Computed values

Ba2CaWO6 [Fm-3m], (110) surface, 8.9 Å film
functional: HISS+SOC
calculated min. direct gap: 4.369 eV
experiment: bulk Ba2CaWO6 (I4/m): band gap = 3.6 eV (powder, diffuse reflectance)

Ca3N2 [P-3m1], (10-11) surface plane, slab thickness = 8.9 Å
functional: HSE06
calculated min. direct gap: 1.667 eV
experiment: bulk Ca3N2 (α, anti-bixbyite, Ia-3): band gap = 1.55 eV

KScTi2O6 [C2/c]
functional: WC
calculated min. direct gap: 3.409 eV

Rb2NaRhBr6 [P-3m1]
functional: HSE12s
calculated min. direct gap: 3.449 eV

CdSiN2 [I-42d]
functional: PBEsol
calculated min. direct gap: 2.288 eV

RbScTe2 [R-3m], (11-20) surface plane, slab thickness = 10.6 Å
functional: TASK
calculated min. direct gap: 1.718 eV

YTlGeBr6, film with its surfaces parallel to the (11-20) planes, ca. 14 Å thick, in the ordered crystal's own setting, outermost Br sites occupied by Cl
functional: HISS
calculated min. direct gap: 4.486 eV

Ge3Si [Pmc21], (010) surface plane, H-terminated 13.7 Å slab
functional: rMS-RPBEl
calculated min. direct gap: 0.887 eV

Hg4ZnSe2Te3 [Imm2], (100) surface plane, slab thickness = 8.9 Å
functional: HSE06
calculated min. direct gap: 1.206 eV

CsRbLa2O4 [P-6m2], (11-20) surface plane, slab thickness = 9.3 Å
functional: N12
calculated min. direct gap: 1.072 eV

Ca3SeC3 [P-6m2]
functional: HSE06
calculated min. direct gap: 2.775 eV
hole conductivity effective mass (directional harmonic mean): 0.650 m0

BiSb5SeTe8 [Cm], 2D sheet, 1 monolayer
functional: HSEsol
calculated min. direct gap: 1.167 eV

Ag2ClBr [Fmm2]
functional: HSE06
calculated min. direct gap: 2.706 eV

Pb2O3 [Pnma]
functional: r2SCAN
calculated min. direct gap: 0.779 eV

KBr3 [P-1]
functional: r2SCAN-L
calculated min. direct gap: 1.667 eV

CaTa2O6 [C2/m], (010) surface plane, slab thickness = 7.6 Å
functional: HSE06
calculated min. direct gap: 5.354 eV

Al5P4As [Cm], (010) surface plane, slab thickness = 7.8 Å
functional: HSE06
calculated min. direct gap: 2.217 eV

SrZnOTe [Cmc21], (100) surface plane, slab thickness = 10.6 Å
functional: HISS
calculated min. direct gap: 3.363 eV

Sr2ZnWO6 [I4/m], (100) surface plane, slab thickness = 11.1 Å
functional: HSE06
calculated min. direct gap: 4.048 eV

YTeBr [Pmmn], 2D sheet, 2-layer slab
functional: LDA
calculated min. direct gap: 1.336 eV

Rb2ZrCl4Br2 [I4/m]
functional: GAM
calculated min. direct gap: 3.253 eV
experiment: Rb2ZrCl4Br2 (alloy, Fm-3m): optical gap = 3.78 eV (optical band gap)

vacancy-ordered double perovskite Rb2PdI6, (111) surface plane, slab thickness = 12.8 Å
functional: HSE06
calculated min. direct gap: 0.895 eV

Cs5AuAs2 [R-3m]
functional: HSE12
calculated min. direct gap: 1.970 eV

In2S3 [Fddd], (010) surface plane, slab thickness = 8.0 Å
functional: HISS
calculated min. direct gap: 2.220 eV
experiment: bulk In2S3 (β, I41/amd): smallest direct gap = 2.0 eV (300 K, optical)